Computed values

MnFe5In4 (P4/mmm, no. 123); OFR2; magnetization M 1.2 μB/atom
Cs3RhClF5 (Cm, no. 8); vdW-DF-cx; computed minimum direct energy gap 1.939 eV
RuPd5 (C2/m, no. 12), uniaxial strain ε = -1.6% along [100]; MACE-MPA-0 (machine-learned potential); mean atomic volume 15 Å3/atom
TiNi6Ga (P4/mmm, no. 123), +1.8% [100]/[001] shear strain; r2SCAN+SOC; density of states within about 0.2 eV of the Fermi energy 0.765 states/eV per atom
ordered Ba0.5Sr0.5AgP0.5Sb0.5 (Imm2, no. 44); r²SCAN; formation energy from the elements -0.9 eV/atom
Mg3CdZn3O7 (R3m, no. 160), (0001) biaxial strain, ε∥ = +2.4%, ε⊥ = 0; PBEsol; harmonic average of the effective mass of holes over crystal directions 0.588 m_0; strain energy 11.76 meV atom⁻¹; mean in-plane stress (negative in compression) 6.260 GPa
SrHOBr (P6_3mc, no. 186); TASK; conduction-band effective mass 0.40 m_0
C10H10Br2N2 (P-1); r2SCAN+D3(BJ); lowest Γ-point phonon frequency excluding acoustic modes (imaginary reported as negative) 18.37 cm^-1
TiC (Cmmm, no. 65); SCAN+rVV10; density of states within about 0.2 eV of the Fermi energy 0.258 states/eV per atom; average electron speed at the Fermi level 5.404 10⁵ m/s
MgBe2S3 (Cc, no. 9); PBEsol; formation energy from the elements -1.2 eV/atom
MgCoIrSn (F-43m, no. 216), biaxial ε∥ = +1.5%, (110) plane; vdW-DF-cx; density of states within about 0.2 eV of the Fermi energy 0.513 states/eV per atom; average electron speed at the Fermi level 3.559 10⁵ m/s; spin polarization P close to the Fermi level 32.15 %; largest single-site spin moment (m_max) 0.289 μ_B
Hf5Ti2N3 (R-3m, no. 166); PBEsol; mean atomic volume 15 Å3/atom
NaZn2AlSe4 (P1); r²SCAN (remark: doubtful: it includes the strain energy of another functional's geometry); formation energy from the elements -1.0 eV/atom
VIr4Pd3 (I4/mmm, no. 139), fixed VIr4Ni3 cell; PBEsol; density of states within about 0.2 eV of the Fermi energy 0.758 states/eV per atom; shear modulus (VRH average) 215.7 GPa; modulus of elasticity (Hill average) 565.2 GPa; C11 705.2 GPa; C12 344.2 GPa; C13 418.0 GPa
TiVFeCo (F-43m, no. 216); r²SCAN; lattice parameter along the a axis 5.868 Å; calculated density 7.021 g/cc; mean nearest-neighbour (NN) spacing 2.541 Å; shortest V nearest-neighbour distance 2.541 Å; distance from V to its farthest first-shell neighbor 2.541 Å
wurtzite InAs (P6_3mc, no. 186), uniaxial strain ε = +1% along [0001]; r²SCAN (remark: doubtful: the gap is so narrow that the bands may be crossed or inverted); computed Eg 0.1 eV [expt.: InAs (wurtzite, P63mc): band gap = 0.44 eV (nanostructure, 300 K, polarized photocurrent spectroscopy)]
Al4BN4As (R3m, no. 160), at a pressure of 1 GPa; r²SCAN; lattice parameter along the a axis 2.952 Å; lattice constant c 46.14 Å; calculated density 3.571 g/cc; mean nearest-neighbour (NN) spacing 1.838 Å
Cs2CuSbCl6 (Fm-3m, no. 225); PBEsol; formation energy from the elements -1.3 eV/atom
LiO (Fm-3m, no. 225); r²SCAN; calculated density 2.396 g/cc; mean nearest-neighbour (NN) spacing 1.996 Å; lattice parameter along the a axis 3.991 Å; minimum Li–neighbor distance d_min 1.996 Å [expt.: LiO (hexagonal, P63/mmc): density = 2.31 g/cm³ (298 K)]
Mg2ZnBN3 (P6_3/mmc, no. 194); AM05; incompressibility 118 GPa
ordered Cd0.8Zn0.2Se (I-4, no. 82), (001) biaxial strain, ε∥ = -3.6%, ε⊥ = 0; SevenNet-l3i5+D3(BJ) (machine-learned potential); strain energy 25.53 meV atom⁻¹; mean in-plane stress (negative in compression) -4.464 GPa
CoRh3Cu4Al8 (Imm2, no. 44), biaxial ε∥ = -0.75%, (001) plane; r²SCAN; lattice parameter along the a axis 5.014 Å; b 7.956 Å; lattice constant c 10.25 Å; calculated density 6.801 g/cc; mean nearest-neighbour (NN) spacing 2.504 Å; shortest Cu nearest-neighbour distance 2.496 Å
α-CF4 (C2/c), at 2 GPa; HSE06+D3; computed Eg 12.3 eV
LiZnSeH (R-3m, no. 166); PBEsol; mean atomic volume 16 Å3/atom